Computed values

Q: What does PET-OMat-S (machine-learned potential) give for Na3Bi (space group Fm-3m)?
A: The ΔEf is -0.35 eV per atom.
In the lab, Na3Bi (P63/mmc) shows a formation enthalpy of -191 kJ/mol.

Task: estimate the DFT-LDA result for a nitrogen dopant on a sulfur site (site 3 of 3) in Sn2S3Se (space group Imm2) (1 out of 12).
Answer: total magnetization of the cell 1 Bohr magnetons and largest local spin magnetic moment μ_spin 0.751 Bohr magnetons

Task: estimate the PBE0@PBE result for Na2Bi2S3Te (010) (space group Cm) (film thickness 4.2 Å).
Answer: calculated energy band gap 3.50 eV

Q: What does GGA-PBE give for the (100) surface of PtNi5 (space group Cmmm) (3.6 Å film)?
A: The avg. NN distance rNN is 2.417 Å, the height difference between the highest and lowest nuclei in the film is 1.892 Å and the shortest nearest-neighbor distance is 2.379 Å.

Task: estimate the GGA-PBE result for Mg3FeB8 (space group Cmmm).
Answer: near-Fermi-level density of states (DOS, window half-width ≈ 0.4 eV) 0.311 states/eV per atom, near-EF spin polarization -3.97 % and largest local spin magnetic moment μ_spin 1.477 Bohr magnetons

Q: What does PET-OMAD-S (machine-learned potential) give for the (0001) surface of hexagonal Rb3Sb (space group P63/mmc) (22.3 Å film)?
A: The surface energy σ is 0.15 J/m2.

Task: estimate the GGA-PBEsol result for InGa2P3 (100) (space group Imm2) (film thickness 7.9 Å).
Answer: ionisation energy 5.30 eV

Q: What does GGA-PBEsol give for the (100) surface of NaGa4 (space group I4/mmm) (4.2 Å film)?
A: The work function Φ is 3.67 eV.

Task: estimate the r2SCAN meta-GGA result for a neutral Nb vacancy in NbWS4 (space group P-6m2) (24-atom cell, from the pure elements) (remark: doubtful: it includes the strain energy of another functional's geometry).
Answer: energy of formation 5.65 eV

Task: estimate the PBEsol+D3(BJ) result for β-gallium sesquioxide (100) (space group C2/m) (film thickness 11.9 Å) (remark: doubtful: it includes the strain energy of another functional's geometry).
Answer: surface energy σ 1.01 J/m2

Task: estimate the r2SCAN meta-GGA result for an aluminum dopant on an arsenic site in ThCr2Si2-type BaRh2As2 (space group I4/mmm) (1 out of 10).
Answer: near-Fermi-level density of states (DOS, window half-width ≈ 0.4 eV) 0.602 states/eV per atom

Task: estimate the PET-MAD-S 1.6 (machine-learned potential) result for Cd3F2Br4 (100) (space group I4/mmm) (film thickness 7.9 Å).
Answer: surface energy σ 0.13 J/m2

Q: What does PBE+D3(BJ) give for a two-dimensional crystal of CdI2-type vanadium(IV) telluride (2 ML)?
A: The avg. NN distance rNN is 2.676 Å, the thickness between the outermost atoms is 9.995 Å and the mean spacing of neighbouring layers is 6.511 Å.

Q: What does SCAN give for VNbO4 (space group F222)?
A: The magnetic moment per atom is 0.33 μ_B/atom.

Q: What does GGA-PBEsol give for PdNi (10-10) (space group R-3m) (film thickness 3.8 Å)?
A: The work function Φ is 4.99 eV.

Q: What does r2SCAN meta-GGA give for ZrOs (space group Pm-3m)?
A: The near-Fermi-level density of states (DOS, window half-width ≈ 0.4 eV) is 0.190 states/eV per atom.

Task: estimate the DFT-LDA result for orthorhombic disilver sulfate (001) (film thickness 15.3 Å).
Answer: E_vac − E_CBM 5.16 eV

Q: What does r2SCAN meta-GGA give for a silicon dopant on a germanium site in SrPd2Ge2 (space group I4/mmm) (1 out of 10)?
A: The lattice parameter along the a axis is 4.387 Å, the lattice parameter c is 10.27 Å, the average nearest-neighbor distance at the 5-coordinate dopant site is 2.463 Å and the ΔV/V (per-atom volumes) is -0.721 %.

Task: estimate the GGA-PBEsol result for B19 WIr (space group Pmma).
Answer: mean atomic volume 14.7 A^3/atom
When WIr (Pmma) is measured, the volume is 14.78 Å³/atom (diffraction).

Q: What does PET-OMAD-S (machine-learned potential) give for TaNbO5 (010) (space group P21/m) (film thickness 3.8 Å)?
A: The surface energy σ is 0.61 J/m2.

Task: estimate the GGA-PBEsol result for lead(II) chromate (001) (space group P21/c) (film thickness 6.9 Å) (remark: doubtful).
Answer: E_vac − E_CBM 5.36 eV

Task: estimate the PET-MAD-S 1.6 (machine-learned potential) result for Si5C3 (space group P-43m).
Answer: ΔH_mix from the Fd-3m end members C and Si 135.1 meV/atom

Task: estimate the r2SCAN+rVV10 result for the (11-20) surface of In2AsP (space group P3m1) (6.3 Å film).
Answer: ionisation energy 5.58 eV

Task: estimate the vdW-DF result for MgCd4Se2Te3 (100) (space group I-4m2) (film thickness 4.5 Å).
Answer: E_vac − E_CBM 3.24 eV